{"compound": "AlGaSSe2", "space_group": "Cc", "method": "HSE06", "calculated electronic band gap [eV]": 3.01}
{"compound": "Zr2TiSe3H3I3", "space_group": "Cm", "method": "r²SCAN+rVV10", "calculated electronic band gap [eV]": 1.31}
{"compound": "AlScN2", "space_group": "#123", "system": "at 4 GPa", "method": "DD-PBE0", "calculated electronic band gap [eV]": 1.34}
{"compound": "Sn3TeS2Se3", "space_group": "#156", "method": "HSE06+D3(BJ)", "calculated electronic band gap [eV]": 0.00}
{"compound": "copper iron selenide", "space_group": "#115", "method": "HSE06", "remark": "not the ground state", "calculated electronic band gap [eV]": 0.00}
{"compound": "AuO2F6", "space_group": "#2", "system": "at 3 GPa", "method": "B3LYP", "calculated electronic band gap [eV]": 2.50}
{"compound": "YbCs2Cl4", "space_group": "#139", "system": "+1.5% biaxial strain in the (001) plane, other dimensions held", "method": "r²SCAN50", "calculated electronic band gap [eV]": 6.93}
{"compound": "PtHfS4", "space_group": "#164", "system": "-2% biaxial strain in the (0001) plane", "method": "HSE06+D3", "calculated electronic band gap [eV]": 1.43}
{"compound": "Al3Mo8B", "space_group": "#89", "method": "PBEsol+DMFT", "calculated electronic band gap [eV]": 0.00}
{"compound": "Cu2AlBa", "space_group": "#160", "system": "on the lattice of BaMgCu2", "method": "PBEsol", "calculated electronic band gap [eV]": 0.00}
{"compound": "Ba4SeS2Te", "space_group": "Pmmm", "system": "+0.5% uniaxial strain along [001]", "method": "N12", "calculated electronic band gap [eV]": 1.85}
{"compound": "SiGe", "space_group": "#24", "method": "HSE06", "calculated electronic band gap [eV]": 0.98, "measured": "Si0.5Ge0.5 (alloy, amorphous): optical gap = 1.43 eV (film, hydrogenated a-Si,Ge:H, about 50 at.% Ge, magnetron sputtered, Tauc plot)"}
{"compound": "CuNiPdSi", "space_group": "#119", "system": "on the lattice of PdNiCuGa", "method": "rMS-RPBEl", "calculated electronic band gap [eV]": 0.00}
{"compound": "ZnWO4", "space_group": "P2/c", "system": "+1.2% uniaxial strain along [001]", "method": "DD-r²SCANH", "calculated electronic band gap [eV]": 5.03}
{"compound": "W3HfS6Te2", "space_group": "#156", "method": "HSE06+D3(BJ)", "calculated electronic band gap [eV]": 0.00}
{"compound": "TeSe3O", "space_group": "#1", "system": "-1% biaxial strain in the (010) plane", "method": "r²SCAN+D3(BJ)-ATM", "calculated electronic band gap [eV]": 1.42}
{"compound": "Mo6Ta", "space_group": "#166", "system": "+2% biaxial strain in the (0001) plane", "method": "HSE06", "calculated electronic band gap [eV]": 0.00}
{"compound": "Ga4InP2As3", "space_group": "#160", "system": "-2.4% biaxial strain in the (0001) plane", "method": "r²SCAN+rVV10+SOC", "calculated electronic band gap [eV]": 1.11}
{"compound": "Zn3CdS3Te", "space_group": "#156", "system": "+1.5% uniaxial strain along [1-100]", "method": "HSE06", "calculated electronic band gap [eV]": 1.09}
{"compound": "pyrite-type GeN2", "space_group": "Pa-3", "method": "mBJ", "calculated electronic band gap [eV]": 3.81}
{"compound": "PbSnO3", "space_group": "R-3", "system": "at 3 GPa", "method": "HSEsol", "calculated electronic band gap [eV]": 3.79, "measured": "PbSnO3 (Fd-3m) at ambient pressure: band gap = 2.8 eV (powder, UV-vis diffuse reflectance)"}
{"compound": "Mo6BGe2", "space_group": "#162", "method": "PBEsol", "calculated electronic band gap [eV]": 0.00}
{"compound": "Cu2MoTi3", "space_group": "#164", "method": "HISS", "calculated electronic band gap [eV]": 0.00}
{"compound": "WNi2Au", "space_group": "P4/mmm", "method": "HSE12+SOC", "calculated electronic band gap [eV]": 0.00}